{"compound": "ordered BeZn₀.₅Hg₀.₅S₂", "space_group": "P4̄2m", "system": "biaxial ε_∥ = -1%, (001) plane", "method": "HSE06", "remark": "without LO-TO splitting", "top optical phonon [cm-1]": 556}
{"compound": "stannite Cu₂MnSnSe₄", "space_group": "I4̄2m", "system": "biaxial ε_∥ = +2%, (001) plane", "method": "PBEsol", "remark": "without LO-TO splitting", "top optical phonon [cm-1]": 227}
{"compound": "Mg₂Sn₃S₅", "space_group": "R3̄m", "method": "r2SCAN", "remark": "without LO-TO splitting", "top optical phonon [cm-1]": 330}
{"compound": "B1 PbS", "system": "uniaxial strain ∥ [110]: +1%, transverse dimensions constant", "method": "r2SCAN", "remark": "without LO-TO splitting", "top optical phonon [cm-1]": 38, "experimental value": "unstrained PbS (Fm-3m): highest zone-centre phonon 65 cm⁻¹ (at 300 K)"}
{"compound": "Cd₄Hg₃S₆Se", "space_group": "R3m", "system": "under 1 GPa pressure", "method": "Stillinger-Weber (force field)", "remark": "without LO-TO splitting", "top optical phonon [cm-1]": 381}
{"compound": "MAX-phase Ta₂GaC", "system": "-1.2% uniaxial deformation along [11̄00]", "method": "HSE06", "remark": "without LO-TO splitting", "top optical phonon [cm-1]": 705}
{"compound": "InGa3P2Sb2", "space_group": "P-4m2", "system": "-1% biaxial strain in the (001) plane", "method": "r2SCAN", "remark": "without LO-TO splitting", "top optical phonon [cm-1]": 333}
{"compound": "SrPdF₆", "space_group": "Fm3̄m", "system": "biaxial ε_∥ = +1%, (001) plane", "method": "PBEsol", "remark": "without LO-TO splitting", "top optical phonon [cm-1]": 601}
{"compound": "LaScNi₂Ga₂", "space_group": "P3̄m1", "method": "PBEsol", "remark": "without LO-TO splitting", "top optical phonon [cm-1]": 254}
{"compound": "Ni2ScGe2", "space_group": "I4/mmm", "method": "PBEsol", "remark": "without LO-TO splitting", "top optical phonon [cm-1]": 286}
{"compound": "Co₂NiCu₃Sn₆", "space_group": "R3̄", "system": "under 8 GPa pressure", "method": "PBEsol", "remark": "without LO-TO splitting", "top optical phonon [cm-1]": 287}
{"compound": "NiPdAg₂O₄", "space_group": "P2/m", "method": "PET-MAD-S 1.6 (machine-learned potential)", "remark": "without LO-TO splitting", "top optical phonon [cm-1]": 671}
{"compound": "Nb₃Al₅", "space_group": "Fmm2", "method": "MACE-MPA-0 (machine-learned potential)", "remark": "without LO-TO splitting", "top optical phonon [cm-1]": 311}
{"compound": "In3Te4", "space_group": "R-3m", "system": "+1% biaxial strain in the (0001) plane, other dimensions held", "method": "rVV10", "remark": "without LO-TO splitting", "top optical phonon [cm-1]": 135}
{"compound": "K2TlVSe4", "space_group": "I-42m", "system": "+1% uniaxial strain along [001]", "method": "r2SCAN", "remark": "without LO-TO splitting", "top optical phonon [cm-1]": 373}
{"compound": "In₂Al₃GaAs₄P₂", "space_group": "Cm", "system": "under 4 GPa pressure", "method": "r2SCAN", "remark": "without LO-TO splitting", "top optical phonon [cm-1]": 413}